First-principles data

LiBiTeO6 [#74] (biaxial ε∥ = +1.5%, (001) plane) was studied in PBEsol, where its strain energy equals 3.719 meV/atom and its average in-plane normal stress (+ tensile, − compressive) equals 2.494 GPa.
Within MACE-MPA-0 (machine-learned potential), TiCrN2 [#166] is found to have a volume of 8.9 Å³/atom.
SnMgO2 [#11] was studied in PBE0@PBE, where its computed direct band gap equals 3.812 eV.
ordered CuCl0.5I0.5 [#26] was studied in PBE, where its bulk modulus equals 41 GPa.
Within r2SCAN+SOC, NbMoS4 [#187] (biaxial ε∥ = +3%, (0001) plane) is found to have a density of electronic states g(E) within roughly 0.2 eV on either side of the Fermi level of 0.460 states/eV per atom.
Within MACE-MPA-0 (machine-learned potential), SnWO5 [#25] (pressurized to 4 GPa) (remark: doubtful) is found to have a volume of 14.2 Å³/atom.
HfSnSi2O8 [#71] was studied in mBJ, where its orientationally averaged effective hole mass (harmonic average) equals 1.868 m₀.
Within TPSS, HgSnSeTe [#46] (pressurized to 3 GPa) is found to have a volume of 25.5 Å³/atom.
SnSi5Ge6 [#5] (biaxial ε∥ = -2%, (010) plane) was studied in PET-MAD-S 1.6 (machine-learned potential) (remark: without LO-TO splitting), where its highest Γ-point phonon frequency equals 413 1/cm.
SnCd3Se2Te2 [Pm] was studied in rVV10, where its average of the 3 shortest interatomic distances from the Cd site equals 2.986 angstrom.
Ni4SeTe3 [P-6m2] was studied in MACE-MPA-0 (machine-learned potential), where its bulk modulus equals 99 GPa.
Ga6PN5 [#157] (under biaxial strain of +1.5% in the (0001) plane, other dimensions fixed) was studied in PBEsol (remark: doubtful), where its total (electronic + ionic) dielectric constant equals 12.6.
Within PBE, stishovite (SiO2) [P42/mnm] is found to have a bulk modulus of 270 GPa. Measurements on it find a bulk modulus of 302 GPa (rutile-type (stishovite), ultrasonic interferometry).
Within rev-vdW-DF2, Si5C3 [#8] (biaxial ε∥ = -0.8%, (001) plane) is found to have a density of electronic states g(E) within roughly 0.2 eV on either side of the Fermi level of 0.115 states/eV per atom.
Pb2HfGeSi2N8 [#8] (in the unit cell of Sn2HfGeSi2N8) was studied in PBE, where its computed VBM–CBM gap equals 0.73 eV.
Within LDA, Pt2NiSi6 [#164] is found to have an enthalpy of formation of -0.46 eV atom⁻¹.
Rb6GaAlO6 [#8] (biaxial ε∥ = -3.6%, (001) plane) was studied in HSE06@PBE, where its computed VBM–CBM gap equals 4.14 eV.
Sr3ZrHfTiO9 [#38] (biaxial ε∥ = +1.5%, (100) plane) was studied in r²SCAN, where its me* equals 0.85 m₀.
rock-salt tin telluride [#225] (biaxial ε∥ = +1%, (001) plane) was studied in PET-OMat-S (machine-learned potential), where its strain energy equals 2.232 meV/atom and its average in-plane normal stress (+ tensile, − compressive) equals 1.045 GPa.
Within rVV10, SnCdSeTe [R3m] (remark: without LO-TO splitting) is found to have a highest Γ-point phonon frequency of 125 1/cm.
Within revTPSS, silicon carbide [#194] is found to have a computed VBM–CBM gap of 0.00 eV. As measured, SiC (4H, P63mc) has a band gap of 3.27 eV (indirect, exciton gap).
GaAlAsSb [Pmm2] was studied in LDA, where its minimum optical phonon frequency ω_min at the Γ point (imaginary modes negative) equals 65.39 1/cm.
Within PW91, a sheet of GeBi2Te4 (+2% biaxial strain in its plane) is found to have a computed direct band gap of 1.110 eV.
Within HSE06@PBE, zirconium diselenide [#29] is found to have a computed direct band gap of 1.752 eV. Experiment gives ZrSe2 (P-3m1) a smallest direct gap of 1.61 eV.